Computed values

Compound	Symmetry	Case	Theory	Remark	Result	expt.
HfSiC2	P3m1	-	HSE06@PBE	-	calculated widest gap near the Fermi level 1.651 eV; calculated gap between filled and empty levels 1.651 eV	-
MgZn2O3	P3m1	V_O[0] (site 5 of 6), cell size N_atoms = 36	HSE06@PBE	-	calculated widest gap near the Fermi level 1.588 eV; calculated gap between filled and empty levels 1.588 eV	MgZn2O3 (alloy, P63mc): band gap = 3.99 eV (film, optical transmission)
CaC2-type barium peroxide	-	-	DFT-PBE	-	calculated widest gap near the Fermi level 2.340 eV; calculated gap between filled and empty levels 2.340 eV	-
alpha-sodium disulfide	-	Br_S (site 2 of 2), Br doping level: 5.56%	DFT-PBE	-	calculated widest gap near the Fermi level 1.022 eV; calculated gap between filled and empty levels 0.000 eV	-
LiBeAs	P4/nmm	P_As, 1 out of 8	DFT (LDA)	-	calculated widest gap near the Fermi level 1.044 eV; calculated gap between filled and empty levels 1.044 eV	-
MgZnO2	Pm	-	DFT-PBEsol	-	calculated widest gap near the Fermi level 2.287 eV; calculated gap between filled and empty levels 2.287 eV	Mg0.5Zn0.5O (alloy): band gap = 4.5 eV (film)
Al12As9SbP2	Pm	V_Al[0] (site 6 of 9), cell size N_atoms = 24	LAK	doubtful: the moment doesn't fit the electron count, so bands are partly filled on this k-mesh	calculated widest gap near the Fermi level 1.291 eV; calculated gap between filled and empty levels 0.000 eV	-
ordered W0.5Mo0.5SeTe	P3m1	I_Te (next to 3 W), 1 out of 8	DFT-PBE	-	calculated widest gap near the Fermi level 0.281 eV; calculated gap between filled and empty levels 0.000 eV	-
ordered Hf0.5Ti0.5O2	Pc	-	HSEsol	-	calculated widest gap near the Fermi level 4.586 eV; calculated gap between filled and empty levels 4.586 eV	Hf0.5Ti0.5O2 (orthorhombic, Pbcn): optical gap = 3.42 eV (nanostructure, nanocrystalline sputtered film, allowed indirect transition, optical transmission)
ordered CdS0.5Te0.5	P3m1	at a (0001) biaxial strain of +3%, indices referred to the ordered structure's axes	B3LYP	-	calculated widest gap near the Fermi level 1.423 eV; calculated gap between filled and empty levels 1.423 eV	-
ZrTiO4	P2/c	neutral Ti vacancy, 36-atom cell	DFT-PBEsol	-	calculated widest gap near the Fermi level 2.311 eV; calculated gap between filled and empty levels 0.077 eV	undoped ZrTiO4 (alloy, Pbcn): band gap = 3.65 eV (diffuse reflectance at room temperature)
InGaO3	R-3	Cd substituting for Ga, 1 in 8	vdW-DF-C09	-	calculated widest gap near the Fermi level 0.914 eV; calculated gap between filled and empty levels 0.000 eV	undoped InGaO3 (β-Ga2O3 type, C2/m): band gap = 3.3 eV (approximate)
ordered AlP0.5As0.5	P-4m2	-	mBJ	-	calculated widest gap near the Fermi level 2.033 eV; calculated gap between filled and empty levels 2.033 eV	-
ordered GaSe0.25S0.75	Pm	-	DFT-r2SCAN	-	calculated widest gap near the Fermi level 2.115 eV; calculated gap between filled and empty levels 2.115 eV	-
ordered WSe1.5Te0.5	P3m1	V_Se[0] (site 3 of 3), cell size N_atoms = 24	PBE0@PBE	-	calculated widest gap near the Fermi level 1.615 eV; calculated gap between filled and empty levels 1.615 eV	-
WSeTe	P3m1	Te_Se[0] (site 3 of 4), cell size N_atoms = 36	HSE06@PBE	-	calculated widest gap near the Fermi level 0.992 eV; calculated gap between filled and empty levels 0.992 eV	-
SnF4	I4/mmm	O substituting for F (1-fold site), under +0.8% of biaxial strain in the (001) plane, 5% O	HSE06+D3(BJ)	doubtful	calculated widest gap near the Fermi level 3.188 eV	-
Ga3As2Sb	Cm	-	r2SCAN0	-	calculated widest gap near the Fermi level 2.025 eV; calculated gap between filled and empty levels 2.025 eV	-
spinel nickel germanate	-	Sb_Ge, 1 out of 4	DFT-HSE06	-	calculated widest gap near the Fermi level 0.978 eV; calculated gap between filled and empty levels 0.527 eV; net spin moment of the cell 15 μB; largest spin moment on one atom 1.694 μB	-
AlBN2	P3m1	under -1% of biaxial strain in the (0001) plane	DFT-r2SCAN	-	calculated widest gap near the Fermi level 4.630 eV; calculated gap between filled and empty levels 4.630 eV	-
BeZnSe2	P3m1	-	DFT-HSE06	-	calculated widest gap near the Fermi level 3.338 eV; calculated gap between filled and empty levels 3.338 eV	-
Y2PF3	Cmmm	-	HSE06@PBE	-	calculated widest gap near the Fermi level 1.872 eV; calculated gap between filled and empty levels 1.872 eV	-
K2PO3F	Pnma	neutral K vacancy (7-fold site), 28-atom cell	DFT-HSE06	-	calculated widest gap near the Fermi level 6.020 eV; calculated gap between filled and empty levels 0.000 eV; net spin moment of the cell 1 μB; largest spin moment on one atom 0.107 μB	-
Zr3SiO8	Cmmm	neutral O vacancy (next to 3 Zr), 24-atom cell	mBJ	-	calculated widest gap near the Fermi level 1.527 eV; calculated gap between filled and empty levels 1.231 eV	-
Cd5BeS3Se3	P3m1	-	DFT-r2SCAN	-	calculated widest gap near the Fermi level 1.103 eV; calculated gap between filled and empty levels 1.103 eV	-
Al5BN6	R3	Fe_Al (site 3 of 3), 1 out of 20	DFT-PBEsol	-	calculated widest gap near the Fermi level 1.851 eV; calculated gap between filled and empty levels 0.929 eV	-
ordered Mg0.75Zn0.25O	Pm-3m	N_O (next to 6 Mg), 1 out of 16	DFT-PBEsol	doubtful: the moment doesn't fit the electron count, so bands are partly filled on this k-mesh	calculated widest gap near the Fermi level 2.079 eV; calculated gap between filled and empty levels 0.000 eV	-
ordered Ge2.5Si0.5N4	I-4	-	DFT (LDA)	-	calculated widest gap near the Fermi level 2.047 eV; calculated gap between filled and empty levels 2.047 eV	-
huntite-type YFe3B4O12	R32	-	DFT-r2SCAN	not the ground state	calculated widest gap near the Fermi level 1.596 eV; calculated gap between filled and empty levels 1.596 eV	-
ordered Sn0.75Ge0.25O2	Pmmm	-	DFT-PBE	-	calculated widest gap near the Fermi level 0.869 eV; calculated gap between filled and empty levels 0.869 eV	-
ordered CuIn0.5Al0.5O2	R-3m	Al_In[0], cell size N_atoms = 32	vdW-DF-cx	-	calculated widest gap near the Fermi level 0.930 eV; calculated gap between filled and empty levels 0.930 eV	-
Mg2ZnO3	Immm	-	mBJ	-	calculated widest gap near the Fermi level 4.678 eV; calculated gap between filled and empty levels 4.678 eV	-